First-principles data

orthorhombic Y2TiO5 (space group Pnma, No. 62)
functional: r2SCAN meta-GGA
shear modulus G: 72 GPa
tensile modulus: 185 GPa

Y3GaS2(0 0 1) surface (space group Immm, No. 71)
functional: RPBE
ΔE_N (RPBE): -1.01 eV

La2Zn2O5(1 0 0) surface (space group Pnma, No. 62)
functional: r2SCAN meta-GGA
specific surface energy: 0.82 J/m²

Ba2Ni9B6 (space group R-3m, No. 166)
functional: r2SCAN meta-GGA
volume per atom: 12.2 Å^3/atom
measured: Ba2Ni9B6 (R-3c): volume = 12.41 Å³/atom (diffraction)

Sc2NbAlC2 (space group P6_3/mmc, No. 194)
functional: r2SCAN meta-GGA
magnetic moment: 0.00 μB per atom

Ir2Ga2Ge (space group Pbcn, No. 60)
functional: r2SCAN meta-GGA
ΔH_f: -0.45 eV per atom

BeAl2SnAs4 (space group I-42m, No. 121)
functional: r2SCAN+rVV10
bulk modulus: 73 GPa

Zr6CN3 (space group R3), (11-20) surface
functional: r2SCAN meta-GGA
specific surface energy: 2.33 J/m²